Computed values

- Cs$_{2}$FCl [R-3m, no. 166], substitutional Sr impurity at the Cs site (Sr$_{Cs}$), 1 in every 14, with -1.2% equibiaxial strain parallel to (0001) in the ordered crystal's frame: PBEsol computed widest gap near the Fermi level 4.844 eV, computed gap between filled and empty levels 0.000 eV
- (11-20) ordered Sn$_{0.25}$Si$_{0.25}$Ge$_{0.5}$ surface [R3m, no. 160], film thickness: 8.2 Å, termination: H: WC (remark: doubtful: it includes the strain energy of another functional's geometry) surface energy relative to the bulk and H2 molecules 0.153 J/m²
- Ge4H, sheet: PBE ionization energy 4.41 eV
- CaMg2As2 [C2/m]: PBE mean electronic relative permittivity 9.034, long-wavelength refractive index (mean over directions) 3.006
- K2TiF6 [P-3], neutral Ti interstitial, 27-atom cell, from the pure elements: PBEsol (remark: doubtful: it includes the strain energy of another functional's geometry) defect formation energy 0.91 eV
- (1 0 0) ordered Zr$_{0.5}$Ti$_{0.5}$O$_{2}$ surface [Pmn2$_{1}$, no. 31], film 3.9 angstroms in thickness: HSE06 computed band gap 5.91 eV; vs experiment: bulk Zr0.5Ti0.5O2 (alloy, Pbcn): band gap = 3.65 eV (diffuse reflectance at room temperature)
- In3Al2P4As [Cm], Zn substituting for In (site 2 of 3), 1 in 9: PBEsol lattice constant a 13.40 Å, lattice constant b 4.005 Å, lattice constant c 9.916 Å, mean distance from the doped site to its 4 nearest neighbours 2.383 Å, change in volume per atom -1.705 %
- ordered Ge$_{1.5}$Si$_{1.5}$N$_{4}$ [P-6, no. 174], neutral Si-on-Ge antisite defect (Si$_{Ge}$), 28-atom supercell: HSE06@PBE computed widest gap near the Fermi level 4.850 eV, computed gap between filled and empty levels 4.850 eV
- RbBiF$_{4}$ (rubidium bismuth fluoride) [R-3m, no. 166]: PBE0@PBE computed band gap 6.91 eV
- (0 1 0) LiNa$_{2}$N$_{3}$O$_{6}$ surface [Imm2, no. 44], film 10.3 angstroms in thickness: revPBE computed smallest direct gap 2.485 eV
- (1 1 0) vacancy-ordered double perovskite cesium hexachlorostannate surface, film 14.6 angstroms in thickness: HSE06@PBE computed smallest direct gap 4.037 eV; vs experiment: bulk Cs2SnCl6 (vacancy-ordered double perovskite, Fm-3m): band gap = 3.9 eV
- InWO$_{3}$ (indium tungsten oxide) [Pm-3m, no. 221]: RPBE (remark: doubtful) density of states within about 0.4 eV of the Fermi level 0.256 states/eV per atom
- PdGa2Al2Ge [R3m], (11-20) surface, 6.4 Å film: PBEsol mean distance to the nearest neighbour 2.536 Å, distance between the film's outermost nuclei 4.849 Å, shortest distance between two atoms 2.485 Å
- TaN (tantalum nitride) [P-62m, no. 189]: PBEsol lattice constant a 5.185 Å, lattice constant c 2.897 Å, density 14.40 g/cm³, mean distance to the nearest neighbour 2.078 Å, shortest distance between two atoms 2.039 Å; vs experiment: a = 5.191, c = 2.906 Å (ε, hexagonal), density = 13800 kg/m³ (ε, hexagonal)
- Cr$_{2}$F$_{3}$Cl$_{3}$, substitutional Co impurity at the Cr site (Co$_{Cr}$) in a sheet, with 25% cobalt: HSE06 computed gap between filled and empty levels 1.504 eV, net spin moment of the cell 13 μB, largest spin moment on one atom 3.112 μB
- BiSbTe$_{3}$ [R-3m, no. 166]: PET-OMat-S+D3(BJ) (machine-learned potential) volume 33.0 Å³/atom